| Formula | Symmetry | Case | Functional | Remark | Result | experiment |
|---|---|---|---|---|---|---|
| gold vanadium sulfide AuVS2 | R-3m | - | PBEsol | - | density of states N(E) averaged over approximately EF ± 0.2 eV 0.458 states/eV per atom; mean Fermi velocity ⟨vF⟩ 3.702 10⁵ m/s; modulus of rigidity (Hill average) 53.78 GPa; Hill Young's modulus EH 139.7 GPa; elastic stiffness coefficient c11 168.3 GPa; elastic stiffness coefficient c12 36.03 GPa | - |
| tungsten iron silicide WFe3Si2 | P4/mmm | +1.5% uniaxial strain along [100] | PBEsol | - | density of states N(E) averaged over approximately EF ± 0.2 eV 0.511 states/eV per atom; strain-induced change in total energy 3.144 meV/atom; uniaxial stress (+ tensile, − compressive) 6.129 GPa | - |
| Au2N2C2SO | Pm | - | TPSSh | - | theoretical direct gap Eg,dir 3.028 eV | - |
| Ga2BP3 | P3m1 | +2.4% uniaxial strain along [0001], other dimensions held | r2SCAN | - | strain-induced change in total energy 7.493 meV/atom; uniaxial stress (+ tensile, − compressive) 5.671 GPa | - |
| ordered LuCuSTe0.5Se0.5 | Cm | - | PBEsol | - | frequency of the lowest Γ-point optical mode (negative values denote imaginary frequencies) 58.76 cm^-1 | - |
| strontium zirconium oxide Sr6ZrO8 | Fm-3m | at 6 GPa | SCAN+rVV10 | - | cell volume per atom 16 Å3/atom | - |
| Mg3HgSe2Te2 | R3m | - | LDA (VWN) | - | theoretical direct gap Eg,dir 0.292 eV | - |
| mercury silver aluminum telluride Hg2AgAlTe4 | I-42m | - | PBEsol | - | cell volume per atom 32 Å3/atom | - |
| FeB-type hafnium monosilicide | - | +1.5% biaxial strain in the (100) plane | HSE06 | - | cell volume per atom 17 Å3/atom | unstrained HfSi (Pnma): volume 16.97 Å³/atom (diffraction) |
| bismuth gallium oxide Bi3GaO | Pm-3m | - | vdW-DF3-opt1 | - | density of states N(E) averaged over approximately EF ± 0.2 eV 0.925 states/eV per atom | - |
| Ga2PN | P4/mmm | +2.4% biaxial strain in the (001) plane | HSE06 | - | frequency of the lowest Γ-point optical mode (negative values denote imaginary frequencies) -288.6 cm^-1 | - |
| Y3Au2Zn intermetallic | P4/mmm | - | PBEsol | - | frequency of the lowest Γ-point optical mode (negative values denote imaginary frequencies) 50.01 cm^-1 | - |
| Na2AgF3 | Immm | - | r2SCAN | - | enthalpy of formation -2.3 eV/atom | - |
| BaTiO3 | Amm2 | +1.12% shear strain between [100] and [001] | HSE06 | - | theoretical energy band gap 3.8 eV | unstrained BaTiO3 (P4mm): band gap 3.1 eV (single crystal) |
| V3Li intermetallic | Cmmm | - | HSE06 | - | cell volume per atom 14 Å3/atom | - |
| germania | Cc | - | r2SCAN | - | static relative permittivity 5 | GeO2 (P42/mnm): static permittivity 14.5 (single crystal, in the basal plane, infrared reflectance) |
| LiAsN2 | I-42d | - | PBEsol | - | cell volume per atom 11 Å3/atom | - |
| LiCa2AsO | P4/mmm | on the lattice of LiCa2PO | HSE06 | - | theoretical energy band gap 1.0 eV | - |
| yttrium iridium phosphide YIrP | P-62m | - | MS-PBEl | doubtful: it includes the strain energy of another functional's geometry | enthalpy of formation -1.1 eV/atom | - |
| MnPd5 intermetallic | Cmmm | - | PBEsol | without LO-TO splitting | top zone-centre optical mode 224 cm^-1 | - |
| TaMoW8 intermetallic | P-1 | - | PET-MAD-S 1.6 (machine-learned potential) | - | modulus of rigidity (Hill average) 117.3 GPa; Hill Young's modulus EH 299.0 GPa; ν (Hill average) 0.274; polycrystalline longitudinal sound velocity 4.571 km/s; S-wave velocity of the polycrystalline material 2.551 km/s; θD from the mean sound velocity 334.9 K | - |
| rock-salt barium oxide | - | -0.5% biaxial strain in the (001) plane | rigid-ion Morse (force field) | - | frequency of the lowest Γ-point optical mode (negative values denote imaginary frequencies) 268.5 cm^-1 | - |
| D1a WNi4 | - | - | optB88-vdW | - | density of states N(E) averaged over approximately EF ± 0.2 eV 0.913 states/eV per atom | - |
| Al4GaNPAs3 | Cm | - | PBEsol | - | enthalpy of formation -0.4 eV/atom | - |